First-principles data

Task: estimate the r2SCAN meta-GGA result for orthorhombic WMo$_3$N$_2$ (space group #25) (uniaxially strained by +1% along [001]).
Answer: longest distance from N to its first shell of neighbours 2.251 Å and mean transverse strain -0.270 %

Q: What does PET-MAD-S 1.6 (machine-learned potential) give for cubic AgAuTiMg (space group #216)?
A: The formation energy is -0.25 eV/atom.

Q: What does r2SCAN meta-GGA give for CaZrGeO5 (space group C2/c) (+0.8% biaxial strain in the (001) plane) (remark: without LO-TO splitting)?
A: The highest zone-center phonon frequency is 852 cm-1.

Q: What does DFT (PBEsol) give for tetragonal InZnAu$_4$Sr (space group #119)?
A: The formation energy is -0.44 eV/atom.

Task: estimate the PET-MAD-S 1.6 (machine-learned potential) result for rhombohedral HgPb$_3$Se$_2$Te$_2$ (space group #160).
Answer: volume 30.8 Å³/atom

Task: estimate the r2SCAN+SOC result for orthorhombic ZnCoHf (space group #63).
Answer: volume 14.8 Å³/atom

Task: estimate the HSE06 hybrid DFT result for rhombohedral Rh$_4$TaMg$_3$ (space group #166) (remark: doubtful: it includes the strain energy of another functional's geometry).
Answer: formation energy -0.81 eV/atom

Q: What does GFN1-xTB (tight binding) give for trigonal Zr$_2$W$_2$S$_7$Se (space group #156) (remark: doubtful: it relaxed to a cell whose proportions differ from the given one's by over 8%)?
A: The shear modulus (Hill average) is 23.66 GPa, the Young's modulus (Hill average) is 62.30 GPa, the elastic constant C11 is 143.8 GPa, the elastic constant C12 is 55.38 GPa and the elastic constant C13 is 18.10 GPa.

Q: What does PET-OMAD-S (machine-learned potential) give for monoclinic Ta$_2$Ca$_2$O$_7$ (space group #12)?
A: The mean lattice thermal conductivity at 300 K is 4.297 W/(m K) and the mean lattice thermal conductivity at 300 K with a single isotope of each element is 4.304 W/(m K).

Q: What does DFT (PBEsol) give for Mo4ZnSiC2 (space group P-6m2) (remark: without LO-TO splitting)?
A: The highest zone-center phonon frequency is 625 cm-1.

Q: What does HSE06+D3(BJ) give for rhombohedral Bi$_2$CaS$_4$ (space group #166)?
A: The formation energy is -1.04 eV/atom.

Q: What does r2SCAN meta-GGA give for tetragonal CuPd$_2$Mg (space group #123)?
A: The density is 8.791 g/cm³, the mean distance to the nearest neighbour is 2.643 Å, the lattice constant a is 4.277 Å, the lattice constant c is 3.105 Å and the mean distance from the Mg site to its 12 nearest neighbours is 2.770 Å.

Task: estimate the optB86b-vdW result for tetragonal Al$_4$Cu$_3$Ni (space group #123).
Answer: density of states within about 0.2 eV of the Fermi level 0.239 states/eV per atom

Task: estimate the DFT (PBEsol) result for orthorhombic BiCdCaK$_2$Sb (space group #24).
Answer: formation energy -0.60 eV/atom

Q: What does HSE06 hybrid DFT give for orthorhombic GaZn$_2$Cu (space group #25)?
A: The lowest optical phonon at the zone centre (negative if imaginary) is 75.33 cm⁻¹.

Q: What does r2SCAN meta-GGA give for CdZn4S4Se (space group R3m)?
A: The mean electron effective mass is 0.17 m_e.

Q: What does DFT (PBEsol) give for tetragonal AlCu$_6$Zr (space group #123) (cell parameters taken from ZrNi$_6$Al)?
A: The density of states within about 0.2 eV of the Fermi level is 0.549 states/eV per atom.

Q: What does DFT (PBEsol) give for cubic InAlSc$_2$ (space group #225)?
A: The lowest optical phonon at the zone centre (negative if imaginary) is 173.1 cm⁻¹.

Q: What does HSE06+D3(BJ) give for triclinic AuAsSe$_4$ (space group #2)?
A: The volume is 27.2 Å³/atom.

Q: What does LC-ωPBE give for GeO (space group P213)?
A: The volume is 13.9 Å³/atom.

Task: estimate the r2SCAN meta-GGA result for Pt4Pd6LiCu (space group I4/mmm).
Answer: density of states within about 0.4 eV of the Fermi level 1.234 states/eV per atom

Q: What does r2SCAN meta-GGA give for monoclinic Rb$_2$GeF$_2$Cl$_4$ (space group #12) (remark: doubtful)?
A: The hole mass (harmonic mean over directions) is 1.601 m_e.

Task: estimate the PBEsol+U result for tetragonal MnRb$_2$I$_5$Br (space group #107).
Answer: density of states within about 0.2 eV of the Fermi level 0.543 states/eV per atom, spin polarisation near the Fermi level 38.15 % and largest spin moment on one atom 4.088 μB

Q: What does HSE06 hybrid DFT give for K2HOCl (space group P21/m) (+2% uniaxial strain along [001], other dimensions held)?
A: The calculated smallest direct gap is 5.437 eV.

Q: What does DFT-LDA give for hexagonal MoWZn$_2$N$_4$ (space group #187) (remark: doubtful: the gap is so narrow that the bands may be inverted)?
A: The hole mass (harmonic mean over directions) is 0.739 m_e.

Q: What does PET-MAD-S 1.6 (machine-learned potential) give for cubic CdNaAs (space group #216)?
A: The volume is 23.2 Å³/atom.
As measured, CdNaAs (Pnma) has a volume of 22.71 Å³/atom (diffraction).

Q: What does mBJ give for monoclinic HgAg$_2$GeS$_2$Te$_2$ (space group #5) (uniaxially strained by -1.5% along [010])?
A: The calculated band gap is 0.67 eV.

Task: estimate the OFR2 result for YNiSi (space group P4/nmm).
Answer: formation energy -0.81 eV/atom

Q: What does r2SCAN meta-GGA give for orthorhombic MgSeO$_4$ (space group #63)?
A: The volume is 12.0 Å³/atom.

Task: estimate the HSE06 hybrid DFT result for In2Al2N3Sb (space group Cm).
Answer: formation energy -0.14 eV/atom

Q: What does r2SCAN meta-GGA give for Bi2O2Te (space group I4/mmm) (-0.8% biaxial strain in the (110) plane)?
A: The lattice constant a is 3.982 Å, the lattice constant c is 12.69 Å, the density is 9.532 g/cm³, the mean distance to the nearest neighbour is 2.551 Å, the shortest distance from O to its first shell of neighbours is 2.337 Å and the longest distance from O to its first shell of neighbours is 2.337 Å.
In the lab, unstrained Bi2O2Te (tetragonal layered, I4/mmm) shows a = 3.98, c = 12.7 Å.

Q: What does DFT (PBEsol) give for Sc6Co3NiZn2 (space group I4mm)?
A: The formation energy is -0.39 eV/atom.